| Compound | Space group | Case | expt. | Method | Remark | Result |
|---|---|---|---|---|---|---|
| Fe1 La1 Na1 O6 Ta1 | F-43m | pressure: 9 GPa | - | PET-OMat-S (machine-learned potential) | - | cell volume per atom 11.3 A^3/atom |
| WCrO6 | P4/mmm | -1% biaxial strain in the (001) plane | - | r2SCAN | - | average of the two in-plane principal stresses (tension taken as positive) -6.570 GPa |
| 4H-carborundum | - | (11-20) in-plane biaxial strain of -1% | unstrained SiC (4H, P63mc): electronic permittivity = 6.78 (along c) | PBEsol | - | wavenumber of the lowest-lying optical phonon at the Brillouin zone centre (negative if imaginary) 187.2 cm-1; mean electronic dielectric constant ε∞ 7.169 |
| W4S5Se3 | P3m1 | - | - | GFN1-xTB (tight binding) | - | directional harmonic mean hole mass ⟨1/mh*⟩⁻¹ 0.775 m0 |
| In1 Nb1 S3 | - | 2D slab, ε_biax = -0.75% in plane | - | PBEsol+SOC | doubtful | density of states within about 0.2 eV of the Fermi energy 0.371 states/eV per atom |
| Cd2As2O7 (cadmium diarsenate) | C2/m | with the lattice vectors of Mg2As2O7 | - | PBEsol | - | ⟨dNN⟩ 1.750 Å; mean bond length between the Cd site and its 6 nearest neighbours 2.174 Å |
| Al1 In1 N3 Sc1 | P3m1 | +1.5% uniaxial deformation along [11-20], cell otherwise fixed | - | MACE-MPA-0 (machine-learned potential) | - | strain energy per atom 2.807 meV/atom; uniaxial stress (+ tensile, − compressive) 5.396 GPa |
| C3 Mo2 N4 Ti5 | Cm | (001) in-plane biaxial strain of -1.5% | - | PBE | - | density of states within about 0.4 eV of the Fermi energy 0.396 states/eV per atom |
| HfNb3Ge4 | Pmmn | - | - | r2SCAN | doubtful: it includes the strain energy of another functional's geometry | heat of formation -0.29 eV atom⁻¹ |
| ordered Si0.25Ge0.75 | P-6m2 | - | - | HSE06 | - | theoretical Eg^dir 0.870 eV |
| Nb1 O10 Ta1 V2 | P4 | ε_[001] = +0.8%, uniaxial | - | PBEsol | - | cell volume per atom 13.3 A^3/atom |
| Bi1 Te4 V1 | Cmmm | pressure: 0.5 GPa | - | PBE | - | net magnetic moment μ 0.14 μB/atom |
| trigonal tellurium | - | (0001) in-plane biaxial strain of -2.4% | unstrained Te (crystalline tellurium, P3121): highest zone-centre phonon = 142 cm⁻¹ (Raman scattering) | PBE+D4 | without LO-TO splitting | maximum zone-center phonon frequency (no LO-TO splitting) 125 cm-1 |
| KAlNb2O6 | P4/mmm | - | - | MACE-MPA-0 (machine-learned potential) | - | cell volume per atom 13.3 A^3/atom |
| Pd1 Pt1 Zn2 | P4/mmm | - | - | PBE | - | cell volume per atom 14.5 A^3/atom |
| zinc-blende ZnS | F-43m | +1.2% biaxial strain in the (001) plane | unstrained ZnS (sphalerite, F-43m): density = 4.09 g/cm³ | PBE | - | calculated density 3.970 g/cm3; ⟨dNN⟩ 2.366 Å; minimum distance from Zn to its nearest neighbors 2.366 Å; largest Zn–ligand distance in the first coordination shell 2.366 Å; (001) out-of-plane strain -1.394 % |
| Mg1 Pb1 Se1 Te1 | P3m1 | - | - | PET-MAD-S 1.6 (machine-learned potential) | - | heat of formation -0.78 eV atom⁻¹ |
| As1 Bi1 N2 Sr6 | Fm-3m | with the lattice vectors of Sr6N2BiSb | - | HSE06@PBE | - | theoretical Eg^dir 1.200 eV |
| Ag3 Br1 Cl5 Li3 | P3m1 | - | - | PBEsol | - | electron band mass 0.35 m0 |
| AlPO4 | I-4 | -1.5% biaxial strain in the (001) plane | - | r2SCAN | - | strain energy per atom 0.737 meV/atom; average of the two in-plane principal stresses (tension taken as positive) -0.514 GPa |
| Ga3PAs2 | I-4m2 | on the lattice of In3PAs2 | - | PBE | doubtful | C44 29.59 GPa; Poisson's ratio νH in the Hill approximation -0.021; longitudinal sound speed in the polycrystalline material 3.781 km s⁻¹; vt (polycrystal) 2.701 km s⁻¹; Debye temperature from elastic constants 284.8 K |
| N1 Ti1 W1 | P3m1 | ε_[0001] = -1.5%, uniaxial | - | PBE | - | unit-cell parameter a 3.020 Å; lattice parameter c 4.636 Å; calculated density 11.14 g/cm3; ⟨dNN⟩ 2.091 Å; minimum distance from Ti to its nearest neighbors 2.074 Å; largest Ti–ligand distance in the first coordination shell 2.074 Å |
| zinc-blende ZnSe | F-43m | - | volume = 22.55 Å³/atom (diffraction) | PET-MAD-S 1.6 (machine-learned potential) | - | cell volume per atom 22.7 A^3/atom |
| TlPbI3 (thallium lead triiodide) | Pm-3m | pressure: 2 GPa | - | rVV10 | - | directional harmonic mean hole mass ⟨1/mh*⟩⁻¹ 0.086 m0 |